According to rev-vdW-DF2, Na2AsGeH (P21/m) has a volume of 20.3 Å³ per atom.
According to BEEF-vdW, TiWNiAl5 (P2) (under uniaxial strain of -1.5% in the [010] direction) has a volume of 14.7 Å³ per atom.
According to rev-vdW-DF2, NbPtS2Se2 (Pm) has a volume of 20.4 Å³ per atom.
At the PET-MAD-S 1.6 (machine-learned potential) level, WPd7 (I4/mmm) (at 6 GPa) shows a volume of 14.5 Å³ per atom.
At the DFT (LDA) level, CO2 (C2/c) (at 1.5 GPa) shows a volume of 11.9 Å³ per atom. Experiment gives CO2 (Pa-3) at ambient pressure a volume of 14.82 Å³/atom (150 K, diffraction).
At the MACE-MPA-0 (machine-learned potential) level, Ta2VO6 (P42/mnm) ((100) biaxial strain, ε = +2%) (remark: not the ground state) shows a volume of 12.2 Å³ per atom. Experiment gives unstrained Ta2VO6 (P42/mnm) a volume of 11.05 Å³/atom (diffraction).
According to PBEsol+SOC, Pd4Ge (P4/nbm) has a volume of 15.3 Å³ per atom.
At the DFT-HSE06 level, K2CaPbCl6 (Fm-3m) shows a volume of 33.8 Å³ per atom.